Computed values

Formula	Symmetry	Case	Theory	Remark	Result	experiment
ZnSnSe3	R-3	-	LDA	doubtful: the gap is so narrow that the bands may be inverted	average electron effective mass 0.05 m_0	-
VIr3	P6_3/mmc	-	WC	doubtful	electronic density of states near the Fermi level (within about 0.2 eV) 0.389 states/eV per atom	-
hcp Au	P6_3/mmc	under uniaxial strain of -1% in the [11-20] direction	HSE12s	-	average volume per atom 18 Å^3/atom	unstrained Au (P63/mmc): volume 17.77 Å³/atom (diffraction)
RuNi4	R-3m	-	HSE06	doubtful: the cell isn't fully relaxed	calculated Eg 0.0 eV	-
Zn2Si	Fm-3m	(001) plane strained biaxially by +1%	HSE12s	-	electronic density of states near the Fermi level (within about 0.2 eV) 0.168 states/eV per atom; mean carrier speed at the Fermi energy 10.10 10⁵ m/s; strain energy Es 1.428 meV/atom; mean in-plane stress (negative in compression) 1.159 GPa	-
Sc4HfZrCo6	I4/mmm	-	SevenNet-0 (machine-learned potential)	-	formation energy from the elements -0.4 eV atom⁻¹	-
Ba3Sr3SSe3Te2	Cm	-	DSH	-	calculated Eg 3.1 eV	-
CuAu-I Ga0.5Al0.5As	-	-	HSE06	-	calculated minimum vertical band gap 1.938 eV	-
HfV3P2	I4mm	-	PBEsol	-	bulk modulus B0 200 GPa	-
Hf2SnN	R3m	-	WC	-	electronic density of states near the Fermi level (within about 0.2 eV) 0.363 states/eV per atom; mean carrier speed at the Fermi energy 6.632 10⁵ m/s	-
BaSrPt2O6	Amm2	-	PBEsol	doubtful	one-third of the trace of the high-frequency dielectric tensor 8.129; long-wavelength index of refraction (isotropic average) 2.851	-
BaCu4P2	Cmmm	-	PBEsol	-	electronic density of states near the Fermi level (within about 0.2 eV) 0.374 states/eV per atom; VRH shear modulus G 35.90 GPa; Young's modulus (Voigt–Reuss–Hill average) 93.64 GPa; VRH Poisson's ratio 0.304; polycrystalline longitudinal elastic wave velocity vl 4.444 km/s; isotropic aggregate VS 2.358 km/s	-
RbLi2AsBr6	R-3	-	r2SCAN	-	average volume per atom 33 Å^3/atom	-
RbLiH2I4	I222	-	LDA	-	calculated Eg 3.6 eV	-
MgAl5	P1	-	HSE06	doubtful: it includes the strain energy of another functional's geometry	formation energy from the elements 0.1 eV atom⁻¹	-
In5AlN3P3	P3m1	-	r2SCAN	-	a-axis lattice constant 3.795 angstrom; c-axis lattice parameter 18.69 angstrom; volumetric mass density 5.245 g cm⁻³; average nearest-neighbor distance ⟨dNN⟩ 2.221 angstrom	-
HfZrSn2Te8	I-4m2	-	GAM	-	average volume per atom 37 Å^3/atom	-
Al2GeS	I-42d	-	r2SCAN	-	average electron effective mass 0.32 m_0	-
Ca2NiPtN	P4/mmm	-	r2SCAN	-	average volume per atom 17 Å^3/atom	-
Ca2ZnY	P4mm	-	PET-OMAD-S (machine-learned potential)	-	minimum optical phonon frequency ω_min at the Γ point (imaginary modes negative) 91.10 cm^-1	-
Rh2Cu3	R-3m	(0001) plane strained biaxially by +0.5%	PET-MAD-S 1.6 (machine-learned potential)	-	minimum optical phonon frequency ω_min at the Γ point (imaginary modes negative) 72.12 cm^-1	-
MgCN2	R-3m	pressurized to 8 GPa	HSE06@PBE	-	calculated Eg 4.9 eV	-
KNaAg2C4N4	P2/m	pressurized to 6 GPa	LDA	-	calculated minimum vertical band gap 1.822 eV	-
Sc4AuAg3	P4/mmm	-	r2SCAN	-	calculated Eg 0.0 eV	-
AcRhH6	R-3m	(0001) plane strained biaxially by -3%	PBEsol+SOC	-	calculated minimum vertical band gap 1.894 eV	-
HfZr2Al	P4/mmm	-	HSE06	without LO-TO splitting	highest-frequency Γ mode without LO–TO splitting 241 cm^-1	-
ZnPd5Al4	P4/mmm	-	PET-OMat-S (machine-learned potential)	without LO-TO splitting	highest-frequency Γ mode without LO–TO splitting 301 cm^-1	-
Cu3Al	P4/mmm	-	HSE12s	-	calculated Eg 0.0 eV	-
alpha-SnS	Pnma	-2.25% biaxial strain in the (001) plane, other dimensions held	PET-OMat-S (machine-learned potential)	-	strain energy Es 4.965 meV/atom; mean in-plane stress (negative in compression) -1.496 GPa	-
Cd3Zn2Se2Te3	R3m	-	HSE06	-	calculated minimum vertical band gap 1.211 eV	-
MgZrCu	P4/nmm	-	r2SCAN	-	calculated Eg 0.0 eV	-
Hf2SnSSe5	Cm	under uniaxial strain of +3% in the [010] direction	PET-OMat-S+D3(BJ) (machine-learned potential)	-	minimum optical phonon frequency ω_min at the Γ point (imaginary modes negative) 43.39 cm^-1	-